Simulation summary

PbNb5Ti2Zr2 [P4/mmm, #123]
functional: DFT-PBEsol
cell volume per atom: 19 Å^3/atom

Cs4Te2Se3S [Pm, #6]
functional: r2SCAN+rVV10
cell volume per atom: 37 Å^3/atom

Sc4SiSe3 [I4/mmm]
functional: DFT-PBEsol
cell volume per atom: 20 Å^3/atom

In4PH4I5 [P2, #3]
functional: r2SCAN+rVV10
cell volume per atom: 28 Å^3/atom

InMg3Ca2 [R-3m, #166]
functional: DFT-r2SCAN
cell volume per atom: 27 Å^3/atom

Mo2Re2N [R-3m]
functional: r2SCAN+rVV10
cell volume per atom: 13 Å^3/atom

ordered RuSe1.5S0.5 [R-3, #148]
functional: r2SCAN+rVV10
cell volume per atom: 17 Å^3/atom

CuBS2 [P-4m2]
functional: DFT-r2SCAN
cell volume per atom: 14 Å^3/atom

CdAg2GeS4 [Pmn2_1, #31]
functional: DFT-r2SCAN
cell volume per atom: 23 Å^3/atom

Ir2B [P6_3/mmc, #194]
functional: DFT-r2SCAN
cell volume per atom: 12 Å^3/atom

Rb2HfO3 [Cmc21]
functional: DFT-r2SCAN
cell volume per atom: 23 Å^3/atom

bismuth monotelluride (BiTe) [P-3m1, #164]
functional: r2SCAN+rVV10
cell volume per atom: 35 Å^3/atom
experiment: volume 33.89 Å³/atom (diffraction)

Al7AuSr6O16 [I-42d, #122]
functional: DFT-r2SCAN
cell volume per atom: 16 Å^3/atom

BaCs2GeCl6 [P2_1/c, #14]
functional: r2SCAN+rVV10
cell volume per atom: 34 Å^3/atom

Sn4BiPTe4 [I4/m, #87]
functional: DFT-r2SCAN
cell volume per atom: 31 Å^3/atom

PdAg2O3 [C2/m, #12]
functional: DFT-r2SCAN
cell volume per atom: 13 Å^3/atom

ZnMgSi2P4 [P2_1, #4]
functional: r2SCAN+rVV10
cell volume per atom: 20 Å^3/atom

NF3 [R3c]
functional: r2SCAN+rVV10
cell volume per atom: 14 Å^3/atom

Ni2TaHf3 [Fd-3m, #227]
functional: DFT-r2SCAN
cell volume per atom: 17 Å^3/atom

LiGaO2 [Pna21]
functional: DFT-r2SCAN
cell volume per atom: 11 Å^3/atom
experiment: volume 10.75 Å³/atom (diffraction)

delta′-LiAl3 [Pm-3m]
functional: DFT-r2SCAN
cell volume per atom: 16 Å^3/atom

PtIr2Ni2 [I4/mmm, #139]
functional: DFT-r2SCAN
cell volume per atom: 13 Å^3/atom

Sn3HfO8 [Immm, #71]
functional: DFT-r2SCAN
cell volume per atom: 12 Å^3/atom

LaWB4 [Pbam]
functional: DFT-PBEsol
cell volume per atom: 11 Å^3/atom

TcMoLaSrO6 [P2_1, #4]
functional: r2SCAN+U
cell volume per atom: 13 Å^3/atom

AuMnTlO5 [Pbam, #55]
functional: r2SCAN+U
cell volume per atom: 12 Å^3/atom

arsenic trisulfide (As2S3) [Pnma, #62]
functional: r2SCAN+rVV10
cell volume per atom: 22 Å^3/atom
experiment: As2S3 (P21/c): volume 23.38 Å³/atom (diffraction)

CuCoVO5H [P2_12_12_1, #19]
functional: DFT-r2SCAN
cell volume per atom: 10 Å^3/atom

Ni3Fe3B2 [P2_1, #4]
functional: DFT-r2SCAN
cell volume per atom: 10 Å^3/atom

InSbS3 [P2_1/m, #11]
functional: r2SCAN+rVV10
cell volume per atom: 27 Å^3/atom

ZrRaS3 [P6_3/mmc, #194]
functional: r2SCAN+rVV10
cell volume per atom: 26 Å^3/atom

Cs3Ca2Mo2O12As [C2/c, #15]
functional: DFT-r2SCAN
cell volume per atom: 19 Å^3/atom